Simulation summary

Compound & Space group & System & expt. & Functional & Remark & Result \\
\hline
CdZnS2 & P-4m2 & - & - & SCAN & doubtful: it includes the strain energy of another functional's geometry & formation energy per atom -0.85 eV/atom \\
Bi$_{5}$SbSe$_{6}$ & P3m1 & - & - & SevenNet-0+D3(BJ) (machine-learned potential) & - & isotropic shear modulus μ (Hill approximation) 12.55 GPa; modulus of elasticity (Hill average) 34.25 GPa; C$_{11}$ 64.32 GPa; C$_{12}$ 32.22 GPa; C$_{13}$ 35.15 GPa; C$_{33}$ 47.89 GPa \\
Hf$_{3}$WO$_{8}$ & Cmmm & -1.5% biaxial strain in the (001) plane & - & DFT-PBE & - & atomic volume 12.2 A^3/atom \\
CaMn$_{2}$Te$_{3}$ & P$\bar{3}$m1 & - & - & DFT-PBE & not the ground state & calculated electronic band gap 0.00 eV \\
MgCdZn$_{2}$O$_{4}$ & Amm2 & - & - & MS2 & - & harmonic average of the effective mass of holes over crystal directions 0.506 mₑ \\
KLiH2Te2 & Pm, monoclinic & - & - & DFT-PBE & - & atomic volume 28.9 A^3/atom \\
MoIrGe$_{2}$ & P2$_{1}$ & - & - & PW91 & - & density of states within about 0.2 eV of the Fermi energy 0.647 states/eV per atom \\
TaWCo$_{6}$ & P$\bar{6}$m2 & +2.4% uniaxial strain along [11-20] & - & DFT-r2SCAN & - & density of states within about 0.2 eV of the Fermi energy 0.913 states/eV per atom \\
CoCuAl$_{2}$ & P4/mmm & at 10 GPa & - & DFT-PBEsol & - & relative change in volume ΔV/V$_{0}$ -5.467 % \\
ThNi2P2 & P4/nmm & +0.75% biaxial strain in the (100) plane & - & DFT-r2SCAN & - & atomic volume 15.2 A^3/atom \\
alpha-SnO & P4/nmm & +3.6% biaxial strain in the (001) plane & unstrained SnO (P4/nmm): band gap = 0.7 eV & LAK & - & calculated electronic band gap 0.78 eV \\
CsLiTa$_{2}$O$_{6}$ & Fm$\bar{3}$m & - & - & DFT-PBEsol & doubtful & harmonic average of the effective mass of holes over crystal directions 1.548 mₑ \\
ordered NbS$_{1.5}$Se$_{0.5}$ & - & 2D form, +4.8% biaxial strain in its plane & - & MACE-MPA-0 (machine-learned potential) & - & strain energy 47.28 meV/atom; mean in-plane stress (σ$_{xx}$ + σ$_{yy}$)/2 (negative in compression) 4.635 N/m \\
Sn$_{2}$SiGeO$_{8}$ & P1 & -1.6% biaxial strain in the (010) plane & - & DFT-r2SCAN & - & strain energy 1.165 meV/atom; average in-plane stress (tensile positive) -0.609 GPa \\
Ge2Au2Te5 & P-3m1 & on the lattice of Ge2V2Te5 & - & rev-vdW-DF2 & - & density of states within about 0.2 eV of the Fermi energy 0.471 states/eV per atom \\
TiSiO$_{4}$ & Cmmm & +1% biaxial strain in the (001) plane & - & DFT-PBE & without LO-TO splitting & top zone-centre optical mode 809 cm-1 \\